PBEsol gives orthorhombic barium disilicide a volume of 28 Å³ per atom. As measured, BaSi2 (Pnma) has a volume of 29.03 Å³/atom (diffraction).

PET-OMat-S (machine-learned potential) predicts that NaGeO6I (P312) ((0001) in-plane biaxial strain of -3%) has an energy relative to the unstrained cell of 22.85 meV/atom and a mean in-plane stress, positive in tension of -9.559 GPa.

r2SCAN gives half-Heusler ScPtSb a volume of 21 Å³ per atom.

LDA gives WTi3Si4 (Pmm2) a density of states within about 0.2 eV of the Fermi level of 0.527 states/eV per atom.

PBEsol gives CuPtAl2 (Cmmm) (remark: doubtful: it relaxed to a cell whose proportions differ from the given one's by over 8%; without LO-TO splitting) a highest zone-center phonon of 320 cm⁻¹.

LDA gives TiAlGe (P-62m) a magnetic moment of 0.0 μB per atom.

r2SCAN predicts that ordered AlP0.75Sb0.25 (R3m) (uniaxial strain ∥ [0001]: +1.2%) has a lowest optical phonon at the zone centre (negative if imaginary) of 60.01 cm⁻¹, a mean lattice thermal conductivity at 300 K of 34.48 W/(m K), a lattice thermal conductivity across the c axis at 300 K of 44.51 W/(m K) and a mean lattice thermal conductivity at 300 K with a single isotope of each element of 34.85 W/(m K).

r2SCAN gives CoAuBi3 (P21/m) ((001) in-plane biaxial strain of +1%) a density of states within about 0.2 eV of the Fermi level of 0.568 states/eV per atom, an energy relative to the unstrained cell of 1.173 meV/atom and a mean in-plane stress, positive in tension of 0.830 GPa.

HSE06 gives Sr2CuAgP2 (P-6m2) (remark: doubtful: it includes the strain energy of another functional's geometry) a formation energy of -0.9 eV per atom.

HSE06+D3(BJ) predicts that HfSn2Se6 (R-3) (uniaxial strain ∥ [11-20]: +3.6%) has a volume of 25 Å³ per atom.

r²SCAN+D3(BJ)-ATM gives Cs3H2F (Fmmm) a static dielectric constant of 9.

PET-OMAD-S (machine-learned potential) gives CaMg2Ag4 (I4/mmm) a bulk modulus of 60 GPa.

HSE06 predicts that Pb3SnSe3Te (R3m) ((0001) in-plane biaxial strain of -1%) has a calculated smallest direct gap of 0.682 eV.

r2SCAN gives MgSn2 (R-3m) an elastic Debye temperature of 211.3 K.

HSE06 gives ScInS2 (P63/mmc) a formation energy of -1.5 eV per atom.

HSE06 gives Ca3SiO5 (P-43m) a density of 3.075 g/cm³, a mean distance to the nearest neighbour of 1.974 Å, a lattice constant a of 4.977 Å and a mean distance from the Ca site to its 6 nearest neighbours of 2.419 Å. Measurements on Ca3SiO5 (alite) find a density of 3.21 g/cm³.

SevenNet-l3i5 (machine-learned potential) gives ordered PbS0.6Te0.4 (C2/m) a bulk modulus of 43 GPa.

r2SCAN predicts that HgSnSeTe (P3m1) has a volume of 35 Å³ per atom.

r²SCAN+D3(BJ) predicts that GaSe (P63/mmc) (started as NiAs type) has a density of states within about 0.2 eV of the Fermi level of 0.275 states/eV per atom, a mean Fermi velocity of 8.447 10⁵ m/s and an energy relative to the P63/mmc structure of 294.7 meV/atom.

r²SCAN+D3(BJ) predicts that CaY2F8 (C2/m) has a calculated smallest direct gap of 7.958 eV.

PBEsol predicts that Li2BaSiS4 (I-42m) has a formation energy of -1.4 eV per atom.

r2SCAN predicts that CaS (P63/mmc) (-0.5% uniaxial strain along [11-20]) has a volume of 23 Å³ per atom. When unstrained CaS (Fm-3m) is measured, the volume is 23.03 Å³/atom (diffraction).

r2SCAN gives RbLaSeTe (R3m) a formation energy of -1.9 eV per atom.

LDA predicts that GaSb3SeTe5 (Pm) has a formation energy of -0.2 eV per atom.

MACE-MPA-0 (machine-learned potential) predicts that SnHf2SiO8 (P2/m) has a shear modulus (Hill average) of 96.07 GPa, a Young's modulus (Hill average) of 248.1 GPa, a Poisson's ratio (Hill average) of 0.291, a longitudinal speed of sound in a polycrystal of 6.534 km/s, a transverse speed of sound in a polycrystal of 3.546 km/s and an elastic Debye temperature of 522.8 K.

r2SCAN predicts that Ti2VSi3 (Amm2) ((100) in-plane biaxial strain of -1.6%) has a longest distance from Ti to its first shell of neighbours of 2.863 Å and a strain normal to the (100) plane of 1.595 %.

PET-OMAD-S (machine-learned potential) predicts that Ti3Al (I4/mmm) has a shear modulus (Hill average) of 54.29 GPa, a Young's modulus (Hill average) of 139.1 GPa, an energy relative to the P63/mmc structure of 24.39 meV/atom, a Poisson's ratio (Hill average) of 0.281, a longitudinal speed of sound in a polycrystal of 6.386 km/s and a transverse speed of sound in a polycrystal of 3.525 km/s. When Ti3Al (DO_19, P63/mmc) is measured, the Young's modulus is 140 GPa (298 K). When Ti3Al (P63/mmc) is measured, the shear modulus is 59 GPa and the Poisson's ratio is 0.31 (polycrystal, 298 K).

mTASK predicts that Hf2TiGeC4 (P3m1) has a calculated smallest direct gap of 1.823 eV.

PBEsol predicts that Ti2RhAl5 (Cmmm) has a density of states within about 0.2 eV of the Fermi level of 0.570 states/eV per atom, a shear modulus (Hill average) of 79.22 GPa, a Young's modulus (Hill average) of 198.4 GPa, a Poisson's ratio (Hill average) of 0.252, a longitudinal speed of sound in a polycrystal of 7.176 km/s and a transverse speed of sound in a polycrystal of 4.131 km/s.

PET-OMat-S (machine-learned potential) predicts that IrAuCu2 (R3m) has a lowest optical phonon at the zone centre (negative if imaginary) of 51.85 cm⁻¹.

PBEsol predicts that In2Al2NP3 (Amm2) (cell parameters taken from In2Al2NAs3) (remark: without LO-TO splitting) has a highest zone-center phonon of 531 cm⁻¹.

HSE06 predicts that Y2CuAu (Fm-3m) (cell parameters taken from Y2CuGa) has a density of states within about 0.2 eV of the Fermi level of 0.451 states/eV per atom and a mean Fermi velocity of 5.818 10⁵ m/s.